Calculated properties

AM05 gives MnCo2Al3 (P4/mmm) a near-Fermi-level density of states (DOS, window half-width ≈ 0.2 eV) of 0.512 states/eV per atom, a spin polarization around the Fermi energy of -18.79 % and a highest spin moment of any atom of 1.938 Bohr magnetons.
r2SCAN+rVV10 predicts that VSn2PtTe8 (No. 156) has a near-Fermi-level density of states (DOS, window half-width ≈ 0.4 eV) of 0.559 states/eV per atom, a spin polarization around the Fermi energy of 32.36 % and a highest spin moment of any atom of 2.051 Bohr magnetons.
rev-vdW-DF2 gives MnSe2 (No. 166) an atomic volume of 20.2 A^3/atom. In the lab, MnSe2 (Pa-3) shows a volume of 22.02 Å³/atom (diffraction).
PET-OMat-S (machine-learned potential) gives Hf4InC2As (P-6m2) a lowest ω_opt(Γ) (< 0 if imaginary) of 59.77 cm^-1.
mBEEF predicts that BaPb3 (No. 221) has an atomic volume of 33.0 A^3/atom.
HSE gives B2Al2P3Sb (No. 8) a K_0 of 106 GPa.
optB88-vdW gives Pb3CdTe4 (No. 166) a calculated E_gap of 0.32 eV.
SCAN predicts that MgCdSTe (R3m) has a reciprocal of the direction-averaged inverse hole effective mass of 0.335 m0.
HISS+SOC predicts that C16H12N2O8PtS4 (No. 2) (pressure: 8 GPa) has an electron band mass of 0.95 m0.
r²SCAN gives Ca4Ni4Si3Ge (No. 146) (+3% isotropic strain within the (0001) plane) a calculated E_gap of 0.00 eV.
BEEF-vdW predicts that Ti8SnGeN4O2 (No. 44) (-3.6% isotropic strain within the (001) plane) has a near-Fermi-level density of states (DOS, window half-width ≈ 0.4 eV) of 0.501 states/eV per atom.
PET-OMAD-S+D3(BJ) (machine-learned potential) predicts that ZnAs2Te (No. 160) has a polycrystalline shear modulus in the Voigt-Reuss-Hill approximation of 25.88 GPa, an aggregate Young's modulus Y (VRH) of 67.78 GPa, an elastic constant C11 of 89.80 GPa, an elastic constant C12 of 46.03 GPa, an elastic constant C13 of 37.88 GPa and an elastic constant C33 of 110.4 GPa.
DFT-LDA predicts that C12H10N2Te2 (No. 1) has a calculated lowest direct bandgap of 1.466 eV.
HSE gives BaYMn4P4 (No. 123) (pressure: 3 GPa) (remark: doubtful) a K_0 of 72 GPa.
rVV10 predicts that C4H6N2O4 (No. 2) (remark: doubtful) has a reciprocal of the direction-averaged inverse hole effective mass of 3.278 m0.
PET-OMat-S (machine-learned potential) gives ZrScTi2Ni8In4 (No. 139) (remark: without LO-TO splitting) a maximum zone-center phonon frequency (no LO-TO splitting) of 238 cm^-1.